DFT results

1. TiNi3 in I4/mmm: r2SCAN meta-GGA calculated electronic band gap 0.0 eV
2. Cs6HgBiF2 (cesium mercury bismuth fluoride) in Fm-3m: r2SCAN meta-GGA calculated electronic band gap 0.0 eV
3. Hf2Nb2O9 (hafnium niobium oxide) in R-3m: DFT (PBE) calculated electronic band gap 3.9 eV
4. intermetallic Li7Zn10Al3 in R3: r2SCAN meta-GGA calculated electronic band gap 0.0 eV
5. PbBiO2I in Cmcm: HSE06 with spin-orbit coupling calculated electronic band gap 2.5 eV; vs experiment: PbBiO2I (tetragonal, I4/mmm): band gap = 1.92 eV (powder, UV-Vis diffuse reflectance)
6. LiCuS (lithium copper sulfide) in P4/nmm: HSE06 hybrid DFT calculated electronic band gap 2.5 eV; vs experiment: LiCuS (phase not stated): optical gap = 2.5 eV (assuming forbidden direct transition, sputtered film, optical transmission and reflection)
7. LiMgCl3 (lithium magnesium chloride) in R-3: DD-r2SCANH calculated electronic band gap 9.1 eV
8. KNO in P-1: DD-r2SCANH calculated electronic band gap 6.2 eV
9. Cs2AgBi in Cmcm: HSE06 hybrid DFT calculated electronic band gap 1.4 eV
10. K2PtH6 (potassium platinum hydride) in Fm-3m: DFT (PBE) calculated electronic band gap 4.0 eV
11. AgAuSe3 in C2/c: HSE06 hybrid DFT calculated electronic band gap 1.1 eV
12. perovskite CaPbO3: HSE06 hybrid DFT calculated electronic band gap 1.7 eV
13. SrCoO2 (strontium cobalt oxide) in I-42d: r2SCAN meta-GGA calculated electronic band gap 1.6 eV
14. NiCrF6 in Fm-3m: r2SCAN meta-GGA calculated electronic band gap 0.4 eV
15. K3SbS2F4 in C2: r2SCAN meta-GGA calculated electronic band gap 2.5 eV
16. Nb2BN in Cmcm: r2SCAN meta-GGA calculated electronic band gap 0.0 eV
17. intermetallic Ca6MgCd2 in Immm: r2SCAN meta-GGA calculated electronic band gap 0.0 eV
18. Cs2PdI4 (cesium palladium iodide) in P4/mmm: DD-r2SCANH with spin-orbit coupling calculated electronic band gap 2.9 eV
19. KRhO2 (potassium rhodium oxide) in R-3m: HSE06 hybrid DFT calculated electronic band gap 3.3 eV
20. PBr4 in Cm: r2SCAN+D4 calculated electronic band gap 2.1 eV
21. CuSi4P3 in Pmm2: HSE06 hybrid DFT calculated electronic band gap 0.2 eV
22. MoHg2P2S2 in P3m1: r2SCAN+rVV10 calculated electronic band gap 0.0 eV
23. Li2MgGeO4 in Pmn21: r2SCANh calculated electronic band gap 5.7 eV; vs experiment: band gap = 5.47 eV (orthorhombic Pmn2_1, powder, 300 K, diffuse reflectance spectroscopy)
24. intermetallic Np3Ir2Ga9 in C2/m: r2SCAN meta-GGA calculated electronic band gap 0.0 eV
25. NaLiPb2F6 (sodium lithium lead fluoride) in Fm-3m: HSE06 hybrid DFT calculated electronic band gap 5.2 eV
26. LuYCr2O8 (lutetium yttrium chromium oxide) in I-4m2: r2SCAN+U calculated electronic band gap 0.3 eV
27. LiTlCl2 (lithium thallium chloride) in P6_3mc: HSE06 hybrid DFT calculated electronic band gap 3.9 eV
28. Sr2HfGeO6 in Fm-3m: HSE06 hybrid DFT calculated electronic band gap 6.4 eV
29. ZrTcS2Br2 in Imm2: r2SCAN meta-GGA calculated electronic band gap 0.6 eV
30. CsTaS3 (cesium tantalum sulfide) in Cmc2_1: HSE06 hybrid DFT calculated electronic band gap 1.1 eV
31. CrAsS in Pmn2_1: DFT (PBE) calculated electronic band gap 0.0 eV
32. CsVF4 in P4/mbm: r2SCAN+U calculated electronic band gap 1.7 eV